* FeSi-type MnSi: MACE-MPA-0 (a learned potential that was trained on PBE), at its own relaxed structure and not DFT's V/N 11.8 A^3/atom [observed: volume = 11.84 Å³/atom (diffraction)]
* Tl2Hg3S4 (C2/c): RPBE (remark: it relaxed far from the starting structure) V/N 39.5 A^3/atom [observed: volume = 25.07 Å³/atom (293 K, diffraction)]
* cotunnite (PbCl2) (Pnma): BEEF-vdW enthalpy of formation -1.33 eV per atom [observed: formation enthalpy = -359.1 kJ/mol (C23, 298 K)]
* FeO (Fm-3m): BEEF-vdW, with its ensemble's spread enthalpy of formation -0.92 eV per atom [observed: formation enthalpy = -272 kJ/mol, or -1.41 eV/atom (powder, tabulated thermochemical value)]
* Li2PbGeS4 (I-42m), on the r2SCAN structure: G₀W₀@r²SCAN computed energy gap 3.57 eV [observed: band gap = 2.41 eV]
* galena (PbS) (Fm-3m): DFT-r2SCAN ε∞ 14.0 [observed: electronic permittivity = 17.9 (298 K)]
* A15 Mo3Ga: MS2 a-axis length 4.925 Å [observed: a = 4.943 Å (β-W type)]
* CdP4 (P21/c): r²SCANh computed minimum direct band gap 1.25 eV [observed: band gap = 1.15 eV (monoclinic, polycrystal, thermal gap from electrical measurements, resistivity and Hall constant)]
* olivine-type Cd2GeO4 (Pnma): DFT-r2SCAN V/N 13.8 A^3/atom [observed: volume = 13.54 Å³/atom (diffraction)]
* Ca2CuO3 (Immm): DFT-HSE06 c33 266 GPa, c44 118 GPa, c66 38.8 GPa
* RbPb2Br5 (I4/mcm): LAK enthalpy of formation -1.36 eV per atom
* Nb4AlC3 (P63/mmc): vdW-DF-cx polycrystalline shear modulus G 153 GPa, E (polycrystalline average) 375 GPa, isotropic Poisson's ratio 0.224, c11 441 GPa, c12 130 GPa, c13 137 GPa [observed: shear modulus = 127 GPa (413 MAX phase), Young's modulus = 306 GPa (413 MAX phase), Poisson's ratio = 0.2 (413 MAX phase)]
* antifluorite K2S, using the r2SCAN-rVV10 relaxed structure: G₀W₀@HSE06 computed energy gap 4.64 eV
* carobbiite (KF): HSEsol (remark: of the electrons alone, at long wavelengths) refractive index (RI) 1.38, birefringence 0.000 [observed: refractive index = 1.362 (rock-salt, at 589 nm, natural crystals)]
* trippkeite (CuAs2O4): DFT-HSE06 total magnetic moment per atom 0.14 Bohr magnetons per atom [observed: saturation moment per atom = 0.15 μB (tetragonal trippkeite (schafarzikite type), 1.85 K, SQUID magnetization)]
* sphene (CaTiSiO5) (C2/c): BLYP V/N 12.2 A^3/atom [observed: volume = 11.45 Å³/atom (diffraction)]
* Sr (Fm-3m): DFT-r2SCAN cohesive energy 1.80 eV per atom [observed: cohesive energy = 163.6 kJ/mol, or 1.696 eV per atom (standard enthalpy of atomisation)]
* hauerite (MnS2) (Pa-3): DFT-PBEsol enthalpy of formation -0.57 eV per atom [observed: formation enthalpy = -223.8 kJ/mol (hauerite, 298 K)]
* Cs3Bi2I6Cl3 (P-3m1): r²SCAN+rVV10 computed minimum direct band gap 2.29 eV [observed: optical gap = 2.07 eV]
* BaMn2P2 (I4/mmm): optB88-vdW bulk modulus 57 GPa
* rock-salt YbS (Fm-3m): DFT-r2SCAN cohesive energy 4.96 eV per atom [observed: cohesive energy = 199.4 kcal/mol, or 4.323 eV per atom (mass spectrometry)]
* rocksalt HfN (Fm-3m): DFT-PBEsol longitudinal sound speed 6.01 km/s, vT 3.43 km/s, Debye temperature (ΘD) 498 K [observed: Debye temperature = 421 K (B1, calorimetric, computed per mole of metal atoms only, low-temperature specific heat)]
* PtAs2 (Pa-3): r²SCANh computed minimum direct band gap 1.55 eV
* orthorhombic GdAlO3: LAK enthalpy of formation -3.53 eV per atom [observed: formation enthalpy = -1785 kJ/mol (perovskite, 298 K)]
* InI (Cmcm), using the r2SCAN-rVV10 relaxed structure: DFT-PBEsol (remark: on the structure from r²SCAN+rVV10, of the electrons alone, at long wavelengths) refractive index (RI) 3.20, birefringence 0.256
* Pb2O3 (P21/c): rev-vdW-DF2 enthalpy of formation -1.07 eV per atom [observed: formation enthalpy = -491.7 kJ/mol (298 K)]
* PbTaSe2 (P-6m2): DFT (LDA) a-axis length 3.395 Å, lattice constant c 9.259 Å [observed: a = 3.447, c = 9.353 Å (295 K, powder X-ray diffraction)]
* CdSiO3 (P21/c): r²SCAN0 computed minimum direct band gap 5.68 eV [observed: band gap = 5.1 eV (powder, 10 K, synchrotron UV-VUV luminescence excitation edge)]
* alpha-BiB3O6: revPBE+D3 (remark: of the electrons alone, at long wavelengths) refractive index (RI) 1.90, birefringence 0.195 [observed: refractive index = 1.917 (single crystal, at 1064 nm, greatest principal value, 298 K)]
* Mo2N (I41/amd): DFT-PBEsol enthalpy of formation -0.41 eV per atom [observed: formation enthalpy = -81.9 kJ/mol (at 298 K, by combustion calorimetry)]
* scheelite-type NaIO4 (I41/a): DFT-r2SCAN (remark: of the electrons alone, at long wavelengths) refractive index (RI) 1.72, birefringence 0.0467 [observed: refractive index = 1.743 (powder, at 589 nm, along c, grain immersion in white light)]
* AlB2-type MgB2 (P6/mmm): SCAN a-axis length 3.062 Å, lattice constant c 3.491 Å [observed: a = 3.086, c = 3.524 Å (powder, 298 K, X-ray diffraction)]